DFT results

Compound  Space group  Case  experimental value  Method  Remark  Theoretical band gap E$_{g}$ [eV]
CaCuAs  P6$_{3}$/mmc, no. 194  -  -  HSE06  -  0.5
MnP-type chromium monophosphide  -  NM calculation  -  r2SCAN  -  0.0
ScGe$_{3}$Te$_{6}$  P$\bar{1}$, no. 2  -  -  HSE06  -  0.9
Bi$_{3}$InO$_{7}$  C222$_{1}$, no. 20  -  -  HSE06  -  0.4
Ca2Sb2O7  Imma  -  band gap = 3.9 eV (weberite)  DD-r2SCANH with spin-orbit coupling  -  5.1
Heusler Pd2MnGe  Fm-3m  -  -  r2SCAN  -  0.0
Nd$_{2}$MgNiO$_{6}$  P2$_{1}$/c, no. 14  -  -  r2SCAN+U  4f levels left out  1.9
Bi2ZnB2O7  Pba2  -  Bi2ZnB2O7 (phase not stated): band gap = 3.03 eV  HSE06  -  3.8
zinc-blende InP  F-43m  -  band gap = 1.35 eV (cubic (-43m))  HSE06  -  1.4
Rb$_{2}$K$_{12}$Se$_{7}$  P$\bar{6}$, no. 174  -  -  r2SCAN  -  2.3
monazite-type bismuth(III) phosphate  P2$_{1}$/c, no. 14  -  optical gap = 3.8 eV (from a Tauc plot for an indirect gap, at an unstated temperature, by diffuse reflectance, on a powder)  HSE06  -  5.3
Y$_{3}$AlO$_{6}$  R$\bar{3}$, no. 148  -  -  HSE06  -  6.4
InAl$_{7}$N$_{8}$  Cm, no. 8  -  -  HSE06  -  4.5
1T-palladium diselenide  -  -  PdSe2 (distorted pyrite-type orthorhombic, Pbca): band gap = 0.4 eV  HSE06  -  0.0
Nd$_{4}$B$_{4}$O$_{11}$F$_{2}$  C2/c, no. 15  -  -  HSE06  4f levels left out  6.9
Ca3Zr2O7  I4/mmm  -  -  r2SCAN  -  3.7
CaZrV2O8  I-4m2  -  -  HSE06  -  4.1
CaAg$_{4}$Al  Cmmm, no. 65  -  -  revTPSS  -  0.0
Ta4AlC3  P63/mmc  -  band gap = 0 eV (β, metallic, no gap)  r2SCAN  -  0.0
SnTe$_{2}$ (tin ditelluride)  I$\bar{4}$2d, no. 122  -  -  r2SCAN  -  0.9
Ti2Ni3P3  Pnma  -  -  r2SCAN  -  0.0
Ba$_{2}$Sn$_{3}$O$_{8}$  C2/m, no. 12  -  -  r2SCANh  -  3.7
Cs$_{2}$NaCrCl$_{6}$  Fm$\bar{3}$m, no. 225  -  -  HSE06  -  3.9
Sr$_{5}$Bi$_{3}$O  I4/mcm, no. 140  -  -  r2SCAN+rVV10  without spin-orbit coupling  0.1